## Pd3P, (010) film, about 7 Å thick
GGA-PBEsol results
near-Fermi-level density of states (DOS, window half-width ≈ 0.2 eV): 0.368 states/eV per atom

## TaC, (110) film, about 8 Å thick, with Nb for the outermost Ta
GGA-PBE results
remark: doubtful
near-Fermi-level density of states (DOS, window half-width ≈ 0.2 eV): 0.479 states/eV per atom

## Cd1 Ir1 O6 Sr3 (R-3c, rhombohedral)
LDA results
largest atomic spin magnetic moment: 0.297 μ_B

## Au1 Cd1 Li2 (Fm-3m, cubic), Hg replacing Au, 12.5% Hg doping
r²SCAN results
unit cell dimension a: 6.346 angstrom
lattice volume change on a per-atom basis: 1.067 %

## B4 Ta1 Zn1 (Pmmm, orthorhombic)
GGA-PBE results
unit cell dimension a: 3.069 angstrom
cell length b: 3.354 angstrom
lattice parameter c: 5.330 angstrom

## C3 Hf1 Nb1 Ta1 (P3m1, trigonal)
MACE-MPA-0 (machine-learned potential) results
C44: 229.1 GPa

## Au2 Mn1 (I4/mmm, tetragonal)
GGA-PBE results
remark: doubtful: it includes the strain energy of another functional's geometry
E_f: -0.14 eV per atom

## In1 Se2 Ta1(11-20) surface (P-6m2, hexagonal), 8.5 Å slab
GGA-PBEsol results
work function φ: 4.26 eV

## As1 Ga1 In1 N1 (Pmm2, orthorhombic), Si replacing As, (100) biaxial strain ε_∥ = -2% (ordered-cell indexing), 25% Si
GGA-PBEsol results
unit cell dimension a: 3.521 angstrom
cell length b: 3.776 angstrom
lattice parameter c: 5.344 angstrom
average of the 4 shortest interatomic distances from the doping site: 2.417 angstrom
lattice volume change on a per-atom basis: -2.879 %

## Co2 Rh1 (Immm, orthorhombic)
GGA-PBEsol results
calculated bandgap: 0.00 eV

## γ-molybdenum monocarbide (P-6m2, hexagonal), Fe replacing Mo, 25% Fe doping
GGA-PBEsol results
unit cell dimension a: 2.838 angstrom
lattice parameter c: 2.748 angstrom
average of the 6 shortest interatomic distances from the doping site: 2.128 angstrom
lattice volume change on a per-atom basis: -5.628 %

## Sb1 Sc1 Se1 Te2, ultrathin sheet
rSCAN results
remark: doubtful
EA: 5.11 eV

## Al4 O8 Si1(001) surface (C2/m, monoclinic), 7.4 Å slab
GGA-PBEsol results
EA: 4.20 eV

## Fe1 Mn1 Te2(10-10) surface (P-3m1, trigonal), 3.5 Å slab
LDA results
near-Fermi-level density of states (DOS, window half-width ≈ 0.2 eV): 1.398 states/eV per atom
electron spin polarization in an energy window around E_F: -45.49 %
largest atomic spin magnetic moment: 3.483 μ_B

## MnO2 (manganese dioxide) (P42nm, tetragonal)
GGA-PBE results
largest atomic spin magnetic moment: 2.513 μ_B
observed: MnO2 (rutile, P42/mnm): ordered moment = 2.34 μB (for Mn, neutron scattering)

## ordered SrHf0.5Ti0.5O3 (I4/m, tetragonal)
GGA-PBEsol results
average high-frequency dielectric constant: 5.252

## Al1 In1 O3 (R3c, rhombohedral), neutral missing In atom, relative to the pure elements, supercell of 40 atoms
GGA-PBEsol results
remark: doubtful: it includes the strain energy of another functional's geometry
defect formation enthalpy ΔH_f: 8.25 eV

## CuSi2P3 (P3m1), (11-20) surface, 3.7 Å film
PBE+D4 results
EA: 4.65 eV

## CaRbF3 (Pm-3m)
PBE+D3 results
volume per atom: 18.3 Å³/atom
observed: volume = 17.56 Å³/atom (diffraction)

## Ni2In-type MnNiGe(11-20) surface, 8.2 Å slab
GGA-PBE results
work function φ: 4.63 eV

## Cd4SO3 (Pm-3m)
RPBE results
E_f: -0.65 eV per atom

## HfO2 (Pca21), (100) surface, 10.5 Å film
HSE06@PBE results
calculated minimum vertical band gap: 5.915 eV
observed: bulk HfO2 (monoclinic, P21/c): smallest direct gap = 5.61 eV (powder, 300 K, diffuse reflectance)

## ordered Cd0.5Hg0.5Te (P-4m2, tetragonal)
PBE+D3 results
volume per atom: 35.5 Å³/atom

## Nb1 O5 V1 (Cc, monoclinic), neutral missing O atom (site 1 of 5), 28 atoms/cell
GGA-PBE results
remark: doubtful
total magnetization of the cell: 1.999 μ_B
largest atomic spin magnetic moment: 0.888 μ_B